Simulation summary

PET-OMat-S (machine-learned potential) run on Al2O3 (R-3), neutral O vacancy, 40-atom cell, Al-rich finished: formation energy = 1.77 eV
r2SCAN run on TiRuO4 (0 1 0) (Cmmm), 10.0 Å slab (remark: doubtful) finished: work function = 5.91 eV
PBE run on Al2PAs (R3m), (11-20) surface, 9.9 Å film finished: electron affinity = 4.58 eV
PBE run on Mg2SSe (11-20) (P3m1), 10.4 Å slab finished: mean distance to the nearest neighbour = 2.453 Å, distance between the film's outermost nuclei = 8.809 Å, shortest distance between two atoms = 2.366 Å
r2SCAN run on CdI2-type iron diiodide, neutral V_Fe center, Fe-rich environment, 27 atoms per supercell (remark: doubtful: it includes the strain energy of another functional's geometry) finished: formation energy = -0.42 eV
PBE+D3(BJ) run on WMoO4 (P-6m2), neutral W_i center, 24-site supercell, all Δμ = 0 relative to the elemental phases finished: formation energy = 7.03 eV
PBE run on PdNiGe2 (0 1 0) (P2_1/m), 5.3 Å slab finished: mean distance to the nearest neighbour = 2.373 Å, distance between the film's outermost nuclei = 3.463 Å, shortest distance between two atoms = 2.309 Å
r2SCAN run on W2MoSi6 (0 0 1) (C222), 6.6 Å slab (remark: doubtful: it includes the strain energy of another functional's geometry) finished: surface energy = 2.21 J/m²
PBEsol run on Sr2ZrTiO6 (1 0 0) (I4/m), 5.6 Å slab finished: electron affinity = 1.81 eV
PBEsol run on scheelite hafnium germanate, neutral V_Hf center, 24-site supercell, all Δμ = 0 relative to the elemental phases finished: formation energy = 17.10 eV
HSE06@PBE run on rock-salt SrS (Fm-3m) finished: calculated band gap = 3.47 eV; vs experiment: band gap 4.1 eV (298 K)
PBEsol run on Ge4P2BrCl, S substituting for Cl in a sheet, 1 in 4 finished: lattice constant a = 3.683 Å, lattice constant b = 4.377 Å, height between the outermost atoms = 8.392 Å, mean distance from the doped site to its 2 nearest neighbours = 2.320 Å, change in area per atom = -1.843 %
PBEsol run on zinc-blende InSb (F-43m), (110) surface, 14.1 Å film finished: ionization energy = 4.46 eV; vs experiment: ionisation energy 4.77 eV (single crystal, (110) face, photoelectric threshold)
PBE run on SnGeO4 (0 1 0) (Cmmm), 6.6 Å slab finished: ionization energy = 7.90 eV
LDA run on fluorite-type nickel disilicide, Mn_Ni center, substitution level 1/8 finished: density of states within about 0.4 eV of the Fermi level = 0.234 states/eV per atom
PET-MAD-S 1.6 (machine-learned potential) run on MoGeSi (1 0 0) (Cmmm), 9.3 Å slab finished: surface energy = 1.81 J/m²
PBEsol run on Ga3AlAs4 (Amm2), neutral V_As center (next to 2 Al and 2 Ga), 32-site supercell, all Δμ = 0 relative to the elemental phases (remark: doubtful) finished: formation energy = 3.52 eV
PET-OMAD-S (machine-learned potential) run on HfZrNbN3 (Imm2) finished: lowest optical phonon at the zone centre (negative if imaginary) = 119.0 cm⁻¹
PBE+D3(BJ) run on WMoSe4 (P-6m2), neutral O interstitial, 24-atom cell finished: largest shift of a host atom = 0.361 Å
HSE06@PBE run on ZnGaPS (11-20) (R3m), 3.8 Å slab finished: calculated band gap = 3.44 eV
PBEsol run on Mg2ZnO3 (10-10) (P-3m1), 5.2 Å slab finished: surface energy = 2.33 J/m²
MACE-MPA-0+D3(BJ) (machine-learned potential) run on 2H-MoS2 (P63/mmc), neutral S vacancy, 24-atom cell, Mo-rich finished: formation energy = 1.57 eV
PBEsol run on TaW3Se8 (Pmm2), neutral V_Se center (site 3 of 4), 24-atom supercell (remark: doubtful) finished: density of states within about 0.4 eV of the Fermi level = 0.174 states/eV per atom
HSE06 run on cubic double perovskite barium zinc tungstate finished: calculated widest gap near the Fermi level = 4.457 eV, calculated gap between filled and empty levels = 4.457 eV
HSE06 run on dicalcium nitride hydride (Ca2NH) (P-3m1), (11-20) face, 5.3 Å slab finished: calculated smallest direct gap = 1.268 eV
EAM (force field) run on W4Ta3Mo (Pm) finished: transverse speed of sound in a polycrystal = 2.607 km/s, elastic Debye temperature = 338.1 K
PBEsol run on Hf2TiNiSi4 (Pm) finished: density of states within about 0.4 eV of the Fermi level = 0.523 states/eV per atom, energy of mixing from Ti3NiSi4 and Hf3NiSi4 in the Pm structure = 17.30 meV/atom
r2SCAN run on AlInN2 (P4/mmm) finished: calculated band gap = 1.88 eV; vs experiment: Al0.5In0.5N (alloy, wurtzite, P63mc): optical gap 2.56 eV (film, sputtered on sapphire, degenerate n-type 10^20-10^21 cm-3, Burstein-Moss shifted)
PBE+D3(BJ) run on MgZn2O3 (P3m1), neutral Zn_Mg center (site 1 of 2), 36-site supercell, all Δμ = 0 relative to the elemental phases (remark: doubtful: it includes the strain energy of another functional's geometry) finished: formation energy = 2.56 eV
PBE run on trigonal Te (P3121) finished: calculated smallest direct gap = 0.181 eV; vs experiment: band gap 0.33 eV (single crystal, 10 K, absorption edge fitted with exciton theory)
RPBE run on defect chalcopyrite zinc indium selenide, Hf_In center (site 1 of 2), 25% Hf-doped, under -1% (001) epitaxial strain finished: calculated widest gap near the Fermi level = 1.271 eV, calculated gap between filled and empty levels = 0.000 eV; vs experiment: undoped ZnIn2Se4 (defect chalcopyrite, I-4): band gap 1.82 eV (photoelectric)
TPSS run on CsRbO2 (Imm2) finished: calculated band gap = 2.18 eV